At the PET-OMAD-S (machine-learned potential) level, ZrMg [Pm3̄m] (remark: without LO-TO splitting) shows a top zone-centre optical mode of 267 cm⁻¹.
According to r²SCAN, Ga3As2Sb [Imm2] (-3% biaxial strain in the (100) plane) (remark: without LO-TO splitting) has a top zone-centre optical mode of 283 cm⁻¹.
At the PBEsol level, SnSiO4 [R-3m] (remark: without LO-TO splitting) shows a top zone-centre optical mode of 1166 cm⁻¹.
At the PET-MAD-S 1.6 (machine-learned potential) level, Ti₂SiGe [C2/m] (+2% (001) biaxial strain, out-of-plane dimension fixed) (remark: without LO-TO splitting) shows a top zone-centre optical mode of 320 cm⁻¹.
At the PET-OMat-S (machine-learned potential) level, CoCu₂Ni [P3m1] (remark: without LO-TO splitting) shows a top zone-centre optical mode of 283 cm⁻¹.
According to PET-OMat-S (machine-learned potential), HgCdSTe [R3m] (remark: without LO-TO splitting) has a top zone-centre optical mode of 241 cm⁻¹.
In experiments on MoP (P-6m2), the highest zone-centre phonon is 409 cm⁻¹ (single crystal, Raman at room temperature). According to LDA, molybdenum phosphide [P6₃/mmc] (remark: without LO-TO splitting) has a top zone-centre optical mode of 471 cm⁻¹.
According to MACE-MPA-0 (machine-learned potential), MgZn2HgSe4 [Pmm2] (+1% biaxial strain in the (001) plane, other dimensions held) (remark: without LO-TO splitting) has a top zone-centre optical mode of 271 cm⁻¹.
At the PBEsol level, ThPt₂Si₂ [I4/mmm] (biaxial ε_∥ = -1.2%, (100) plane) (remark: without LO-TO splitting) shows a top zone-centre optical mode of 447 cm⁻¹.
At the LDA level, calcite-type GaBO3 [R-3c] (remark: without LO-TO splitting) shows a top zone-centre optical mode of 1255 cm⁻¹.
According to EAM (force field), B2 AlNi (remark: without LO-TO splitting) has a top zone-centre optical mode of 323 cm⁻¹.
According to revPBE, IrSn₂ [Fm3̄m] (remark: without LO-TO splitting) has a top zone-centre optical mode of 148 cm⁻¹.
At the EAM (force field) level, Fe2Co3Pt3 [Fmmm] (remark: without LO-TO splitting) shows a top zone-centre optical mode of 257 cm⁻¹.
According to PET-OMat-S (machine-learned potential), a two-dimensional crystal of titanium ditelluride (remark: without LO-TO splitting) has a top zone-centre optical mode of 254 cm⁻¹.
At the LDA level, a two-dimensional crystal of gallium antimonide (remark: without LO-TO splitting) shows a top zone-centre optical mode of 190 cm⁻¹.
According to MACE-MPA-0 (machine-learned potential), Na₂MgSiO₄ [C222₁] (remark: without LO-TO splitting) has a top zone-centre optical mode of 908 cm⁻¹.
At the MACE-MPA-0 (machine-learned potential) level, TaSi₃Ge₄ [P4̄m2] (remark: without LO-TO splitting) shows a top zone-centre optical mode of 328 cm⁻¹.
At the LDA level, InAlPSb [Pmm2] (-1% uniaxial strain along [001]) (remark: without LO-TO splitting) shows a top zone-centre optical mode of 374 cm⁻¹.
According to GFN1-xTB (tight binding), NbWS₂Se₂ [P3m1] (remark: without LO-TO splitting) has a top zone-centre optical mode of 409 cm⁻¹.
According to SevenNet-0 (machine-learned potential), Nb₂VW₃ [Cmmm] (remark: without LO-TO splitting) has a top zone-centre optical mode of 222 cm⁻¹.
Experimentally, Sn (diamond cubic (alpha-Sn), Fd-3m) has a highest zone-centre phonon of 198 cm⁻¹ (film, 300 K, Raman spectroscopy). According to PBE, alpha-tin [Fd3̄m] (remark: without LO-TO splitting) has a top zone-centre optical mode of 176 cm⁻¹.
At the SevenNet-0+D3(BJ) (machine-learned potential) level, ZnAl₂S₂Se₂ [Cmm2] (remark: without LO-TO splitting) shows a top zone-centre optical mode of 410 cm⁻¹.
According to PET-OMat-S (machine-learned potential), lanthanum disilicide [I4/mmm] (remark: without LO-TO splitting) has a top zone-centre optical mode of 473 cm⁻¹.
According to MACE-MPA-0 (machine-learned potential), Cd₂Cu₃S₃Se₂ [R3m] (remark: without LO-TO splitting) has a top zone-centre optical mode of 297 cm⁻¹.